Formula, Space group, Case, Theory, Remark, Highest zone-center phonon frequency [cm-1], lab value
intermetallic PdNi2, "P-3m1, #164", -, DFT-PBEsol, without LO-TO splitting, 273, -
SnSiO4, "Pmma, #51", -, SevenNet-0 (machine-learned potential), without LO-TO splitting, 1098, -
Pb4Sn3S5Se2, R3m, -, PET-MAD-S 1.6 (machine-learned potential), without LO-TO splitting, 237, -
titanium molybdenum silicide (Ti3MoSi4), "Pmmm, #47", -, DFT-PBEsol, without LO-TO splitting, 407, -
wurtzite SiGe, "P6_3mc, #186", "+2.4% biaxial strain in (11-20), no Poisson relaxation", PET-OMAD-S (machine-learned potential), without LO-TO splitting, 384, "Si0.5Ge0.5 (diamond-type random alloy, Fd-3m): highest zone-centre phonon = 490 cm⁻¹ (film, 300 K, Raman scattering)"
GaTaC2, R3m, -, DFT-PBE, without LO-TO splitting, 765, -
zirconium tin oxide (ZrSnO4), "Cmmm, #65", "-3% biaxial strain in (010), no Poisson relaxation", MACE-MPA-0 (machine-learned potential), without LO-TO splitting, 785, -
BN, P63/mmc, -1% biaxial strain in the (0001) plane, GFN1-xTB (tight binding), without LO-TO splitting, 1315, "unstrained BN (hexagonal, P63/mmc): highest zone-centre phonon = 1370 cm⁻¹ (Lorentz oscillator parameters from literature infrared data)"
indium(II) selenide (InSe), "I4/mcm, #140", -, DFT-PBE, without LO-TO splitting, 220, "InSe (γ (3R), R3m): highest zone-centre phonon = 225 cm⁻¹ (single crystal, A1 nonpolar mode, Raman scattering)"
gallium monotelluride (GaTe), -, "freestanding sheet, +3% in-plane uniaxial strain perpendicular to the shortest lattice vector", PET-MAD-S 1.6+D3(BJ) (machine-learned potential), without LO-TO splitting, 289, -
scandium orthoaluminate (ScAlO3), "R32, #155", -, rigid-ion Morse (force field), without LO-TO splitting, 837, -
aluminum gallium phosphide (AlGaP2), "P-4m2, #115", uniaxial strain ε = -1.5% along [110], DFT (LDA), without LO-TO splitting, 450, -
trigonal Se, P3121, +2% uniaxial strain along [11-20], PBE+D3(BJ), doubtful: it relaxed to a cell whose proportions differ from the given one's by over 8%; without LO-TO splitting, 205, "unstrained Se (trigonal, P3121): highest zone-centre phonon = 237 cm⁻¹ (A1 mode, Raman scattering)"
Sn2GeSiO8, "Cmmm, #65", -, MACE-MPA-0 (machine-learned potential), without LO-TO splitting, 780, -
ZnIn2Se4, I-4, -, PET-OMAD-S (machine-learned potential), without LO-TO splitting, 213, -
RhCuAl2, P4/mmm, -, MACE-MPA-0 (machine-learned potential), without LO-TO splitting, 333, -
nickel titanium lead oxide (Ni4TiPbO8), "F-43m, #216", -, MACE-MPA-0 (machine-learned potential), not the ground state; without LO-TO splitting, 671, -
rubidium potassium oxide (RbKO), "P4/nmm, #129", -, MACE-MPA-0 (machine-learned potential), without LO-TO splitting, 331, -
CsCl-type rhodium aluminide, -, -, DFT-r2SCAN, without LO-TO splitting, 291, -
B2 CuPd, "Pm-3m, #221", "+2% biaxial strain in (001), no Poisson relaxation", MEAM (force field), without LO-TO splitting, 158, -
PbZnSSe, "R3m, #160", -, PET-OMAD-S (machine-learned potential), without LO-TO splitting, 276, -
calcium carbonate (CaCO3), "Pnma, #62", in the unit cell of PbCO3, DFT-PBEsol, without LO-TO splitting, 1525, "unstrained CaCO3 (Pnma): highest zone-centre phonon = 1575 cm⁻¹ (298 K, Raman spectroscopy)"
barium silicide (Ba5Si3), "I4/mcm, #140", -, MACE-MPA-0 (machine-learned potential), without LO-TO splitting, 338, -
intermetallic WRh, "P-6m2, #187", -, DFT-PBEsol, without LO-TO splitting, 184, -